| crystal | space group | functional | average volume per atom [Å³/atom] | measured |
|---|---|---|---|---|
| RbCuMnTe2 | I-4m2 | r2SCAN+rVV10 | 28.0 | - |
| Zr4CdGa2 | Cmmm, no. 65 | DFT (r2SCAN) | 19.9 | - |
| Hf5Sn2S12 | C2/m | DFT (PBE) | 30.6 | - |
| KTiNbO5 | P21/m, no. 11 | DFT (r2SCAN) | 14.9 | - |
| Tl2S | P-3m1 | vdW-DF-cx | 29.6 | volume = 28.71 Å³/atom (diffraction) |
| GdScBe2Si2 | P-6m2, no. 187 | DFT (r2SCAN) | 16.5 | - |
| CsTlAgF6 | I-4m2, no. 119 | DFT (r2SCAN) | 19.4 | - |
| CeScO3 | Pnma | DFT (PBE) | 13.3 | - |
| MnO2 (manganese dioxide) | I41/amd, no. 141 | r2SCAN+U | 10.2 | MnO2 (P42/mnm): volume = 9.25 Å³/atom (diffraction) |
| ZnTe (zinc telluride) | P42/mnm, no. 136 | HSEsol | 29.5 | ZnTe (F-43m): volume = 28.22 Å³/atom (diffraction) |
| Y2Zn17 | R-3m | DFT (r2SCAN) | 15.4 | volume = 16.07 Å³/atom (diffraction) |
| IrBS3 | R-3, no. 148 | DFT (r2SCAN) | 16.6 | - |